First-principles data

PET-OMat-S (machine-learned potential) predicts that Au2Rb2I5Cl (Cm) (under biaxial strain of -1% in the (100) plane) has a volume of 42 Å³/atom. MACE-MPA-0+D3(BJ) (machine-learned potential) predicts that ScAuH2F2 (R3m) (remark: doubtful: it relaxed to a cell whose proportions differ from the given one's by over 8%) has a volume of 16 Å³/atom. PBE+D3 predicts that alpha-cristobalite silicon(IV) oxide (P41212) has a volume of 13 Å³/atom. In the lab, it shows a volume of 14.35 Å³/atom (diffraction). MACE-MPA-0 (machine-learned potential) gives mercury(I) nitrate (R3m) (remark: doubtful: it relaxed to a cell whose proportions differ from the given one's by over 8%) a volume of 18 Å³/atom. In the lab, HgNO3 (P21) shows a volume of 15.12 Å³/atom (diffraction). SevenNet-0 (machine-learned potential) gives CdPbSeTe (R3m) (ε_[11-20] = -1.5%, uniaxial) a volume of 29 Å³/atom. PET-OMAD-S (machine-learned potential) predicts that Nb4TiZrN6 (C2) has a volume of 11 Å³/atom. PET-OMAD-S+D3(BJ) (machine-learned potential) predicts that AgCaP (P-62m) has a volume of 18 Å³/atom. Experimentally, it has a volume of 19.93 Å³/atom (diffraction). MACE-MPA-0 (machine-learned potential) predicts that CdIn2SnO6 (P-6m2) has a volume of 14 Å³/atom. PET-OMAD-S (machine-learned potential) gives Mo5WN6 (C2/m) (ε_[010] = +2%, uniaxial) a volume of 10 Å³/atom. MACE-MPA-0 (machine-learned potential) predicts that Ga3NSb2 (Imm2) has a volume of 23 Å³/atom. PET-OMat-S (machine-learned potential) gives Zr3Si3P8 (P-6) (P = 10 GPa) a volume of 17 Å³/atom. DFT (LDA) predicts that gallium mononitride (P = 4 GPa) has a volume of 11 Å³/atom. In the lab, GaN (P63mc) at ambient pressure shows a volume of 11.52 Å³/atom (diffraction). MACE-MPA-0 (machine-learned potential) predicts that Al4NiCo (P4/nmm) has a volume of 15 Å³/atom. DFT (LDA) gives tin monocarbide (P-6m2) a volume of 18 Å³/atom. PBE+D3(BJ) gives 1T-platinum(IV) selenide (P-3m1) a volume of 20 Å³/atom. As measured, PtSe2 (P-3m1) has a volume of 20.18 Å³/atom (diffraction). DFT-PBEsol gives Zn4VN4 (P-43m) (at 5 GPa) a volume of 11 Å³/atom.